Computed values

* Hf$_{2}$TiN$_{2}$ [C2/m, monoclinic], (101) slab: r2SCAN meta-GGA work function 2.62 eV
* Ti3Zn3C [Fd-3m]: r²SCAN+DMFT at 600 K with a fixed double counting magnetic ions' share of the states at the poorer edge of the gap by DMFT, taken as 0 if there is no gap or a wide band sets it 0.00 %
* HfWO$_{4}$ [Cmmm, orthorhombic]: HSE06 hybrid DFT theoretical least direct gap 1.22 eV
* pyrochlore lanthanum hafnate: G0W0 from r²SCAN, before the exciton theoretical band gap by G0W0, before the exciton 6.45 eV
* Tb$_{4}$CdS$_{2}$ [Cmcm, orthorhombic]: r2SCAN meta-GGA shear modulus 35 GPa, Young's modulus 90 GPa
* perovskite manganese titanate: r2SCAN meta-GGA largest atomic moment 4.09 μB, magnetisation 0.00 T, lead of parallel spins over the best other order -33 meV per magnetic atom; vs observed: MnTiO3 (I, R-3): ordered moment 4.55 μB (for Mn, neutron diffraction)
* BeSiAsP [I2$_{1}$2$_{1}$2$_{1}$, orthorhombic]: r2SCAN meta-GGA bulk modulus 91 GPa
* TbTiSi [P4/nmm], temperature: 300: Boltzmann equation in r²SCAN mean width of the phonons, as a share of their frequency, at 300 K by the Boltzmann equation in r2SCAN 0.83 %, share of the lattice thermal conductivity that is tunnelling between modes at 300 K by the Boltzmann equation in r2SCAN 0.38 %
* BaAl(BO$_{3}$)F$_{2}$ (BABF) [P6$_{3}$/m, hexagonal]: HSE06 hybrid DFT theoretical band gap 8.45 eV; vs observed: BaAl(BO3)F2 (P-62c): optical gap 7.52 eV (UV absorption edge)
* Al(SeH)Se [Pca21]: r2SCAN meta-GGA energy of formation -0.62 eV/atom
* La$_{3}$Ni$_{2}$B$_{2}$N$_{3}$ [I4/mmm, tetragonal], (114) slab, spin-restricted: r2SCAN meta-GGA work function 2.19 eV
* Fe$_{8}$Pt [I4/mmm, tetragonal], (301) slab: r2SCAN meta-GGA surface energy 2.38 J/m2
* Fe2TcGa [I4/mmm], (112) surface: r2SCAN meta-GGA surface energy 1.76 J/m2
* Pt5SiSb [P4/mmm], (102) surface: r2SCAN meta-GGA work function 4.95 eV
* Rh$_{5}$AuGa$_{4}$ [P4/mmm, tetragonal]: r2SCAN meta-GGA volume 14.0 Å³/atom
* Rb$_{2}$Te$_{2}$ [P-62m, hexagonal]: r²SCAN+rVV10 net moment 0.00 μB/atom
* ThO$_{2}$ (thorium dioxide) [Fm-3m, cubic]: r2SCAN meta-GGA density 9.98 g/cm³, energy above competing phases -367 meV/atom, cohesive energy 8.07 eV/atom; vs observed: density 10.012 g/cm³ (fluorite, 298 K, X-ray diffraction), cohesive energy 8.022 eV per atom (heats of formation)
* Zr$_{3}$Ir [I-42m, tetragonal]: r2SCAN meta-GGA energy of formation -0.57 eV/atom
* SrFe$_{2}$O$_{4}$ [P2$_{1}$/c, monoclinic]: r²SCAN+U density 4.33 g/cm³, energy above competing phases 2 meV/atom
* stannite Cu$_{2}$HgSiTe$_{4}$: r²SCAN+rVV10 energy of formation -0.13 eV/atom
* BaMn$_{2}$O$_{4}$ [P2$_{1}$/m, monoclinic]: r²SCAN+U bulk modulus 99 GPa
* Sr$_{3}$Co$_{2}$O$_{6}$ [R-3c, rhombohedral], (11-23) slab: r2SCAN meta-GGA work function 4.26 eV
* Sr$_{3}$Fe$_{2}$O$_{7}$ [Cmcm, orthorhombic], (010) slab: r2SCAN meta-GGA work function 2.94 eV
* xenotime yttrium phosphate [I4$_{1}$/amd, tetragonal]: r2SCAN meta-GGA bulk modulus 149 GPa; vs observed: bulk modulus 132 GPa (zircon, ultrasound)
* Fe$_{13}$Ge$_{3}$ [Pm-3m, cubic], (211) slab: r2SCAN meta-GGA surface energy 2.08 J/m2
* CaNiGeN [P4/nmm]: r²SCAN+DMFT at 600 K, paramagnetic paramagnet's gap by DMFT 0.0 eV
* orthorhombic Ag2HgGeO4 [Fmm2, orthorhombic]: HSE06 with spin-orbit coupling excess of the least direct gap over the band gap by HSE06 with spin-orbit coupling 0.10 eV, narrowing of HSE06's band gap by spin-orbit coupling 0.07 eV
* BiSb [R3m]: rev-vdW-DF2 volume 33.6 Å³/atom
* Th$_{2}$C$_{2}$Sb [C2/m, monoclinic]: r2SCAN meta-GGA shear modulus 50 GPa, Young's modulus 129 GPa
* Bi$_{4}$InTe$_{7}$ [P-3m1, trigonal]: r²SCAN+rVV10 volume 34.2 Å³/atom
* KAlTe$_{2}$ [I4/mcm, tetragonal]: HSE06 hybrid DFT theoretical band gap 2.48 eV
* Nb$_{3}$H$_{2}$ [C2/m, monoclinic]: r2SCAN meta-GGA bulk modulus 185 GPa